CuZr2Se4 in Fd-3m by PBEsol, Reuss's bound at 300 K => Reuss bulk modulus at 300 K by PBEsol 81.7 GPa
Nowotny–Juza LiCdP by PBEsol, Reuss's bound at 300 K => Reuss bulk modulus at 300 K by PBEsol 56.5 GPa
BaOsPF in P4/nmm by PBEsol, Reuss's bound at 300 K => Reuss bulk modulus at 300 K by PBEsol 87 GPa
Tl2Ba2O3 in I213 by PBEsol, Reuss's bound at 300 K => Reuss bulk modulus at 300 K by PBEsol 47.8 GPa
Ag3Tl7 in P63mc by PBEsol, Reuss's bound at 300 K => Reuss bulk modulus at 300 K by PBEsol 37.3 GPa
CaLaTc4Si4 in P4/mmm by PBEsol, Reuss's bound at 300 K => Reuss bulk modulus at 300 K by PBEsol 126.9 GPa
L12 LaSn3 in Pm-3m by PBEsol, Reuss's bound at 300 K => Reuss bulk modulus at 300 K by PBEsol 59 GPa [measured: bulk modulus 51.5 GPa (295 K, from elastic constants of the neutron phonon dispersion)]
hexagonal C40 TiSi2 by PBEsol, Reuss's bound at 300 K => Reuss bulk modulus at 300 K by PBEsol 147 GPa [measured: TiSi2 (Fddd): bulk modulus 148.9 GPa (single crystal, Hill average of Nakamura's measured elastic constants)]